compound; space group; case; theory; remark; result; lab value
Co3Mn2Si; Cmmm; -; PBEsol; without LO-TO splitting; highest phonon wavenumber at q = 0 (without LO–TO splitting) 362 cm-1; -
Co2PSiY; I4mm; C replacing P, 1 of 5 replaced; PBEsol; -; energy of substitution 3.1 eV; -
Ba4BiOTe; P21/m; neutral Ba vacancy defect (14-fold site), 28-site supercell; rev-vdW-DF2; -; electronic density of states near the Fermi level (within about 0.4 eV) 0.515 states/eV per atom; -
SeSn3Te2; P-3m1; P replacing Se, 1 of 4 replaced; r2SCAN; -; calculated energy gap between occupied and unoccupied states 0.000 eV; -
CaCuScSe3; P21/m; -; PBEsol; without LO-TO splitting; highest phonon wavenumber at q = 0 (without LO–TO splitting) 272 cm-1; -
AlO6Sc2Y; R3; Sn replacing Al, 1 of 4 replaced; LDA; -; "total magnetic moment per cell 1 μB; highest spin moment of any atom 0.587 μB"; -
AuScZnZr; P4mm; Ta replacing Zr, 1 of 8 replaced; r2SCAN; -; electronic density of states near the Fermi level (within about 0.4 eV) 0.752 states/eV per atom; -
L10 PtV(110) surface; -; d_slab = 5.7 Å; r2SCAN+SOC; -; work function Φ 4.8 eV; -
trigonal GeSb4Te7; -; Ru replacing Ge, 1 of 4 replaced; HSE06; doubtful: it includes the strain energy of another functional's geometry; energy of substitution 0.0 eV; -
Au6La(100) surface; C2/c; d_slab = 7.7 Å; OFR2; -; work function Φ 4.6 eV; -
Ti4C2GeSn; P-6m2; Mg substituting for Sn, 1 in 4; PBEsol; doubtful; energy of substitution 0.5 eV; -
HgMg2S2Se; Cm; -; PBEsol; -; cell volume per atom 25 Å3/atom; -
AuMgSc2; P4/mmm; Mn replacing Mg, 1 of 8 replaced; r2SCAN; -; energy of substitution 0.6 eV; -
AgBr2Cs; P4/nmm; -; r2SCAN+rVV10; -; cell volume per atom 35 Å3/atom; AgBr2Cs (Cmcm): volume 33.86 Å³/atom (diffraction)
AgAuZr2; P4mm; neutral Zr antisite on the Ag site, 32-site supercell; HSE06; -; electronic density of states near the Fermi level (within about 0.4 eV) 0.518 states/eV per atom; -
YNiF5; C2/c; (110) surface, 10.1 Å film; BEEF-vdW; not the ground state; magnetic moment per atom 0.3 μB per atom; -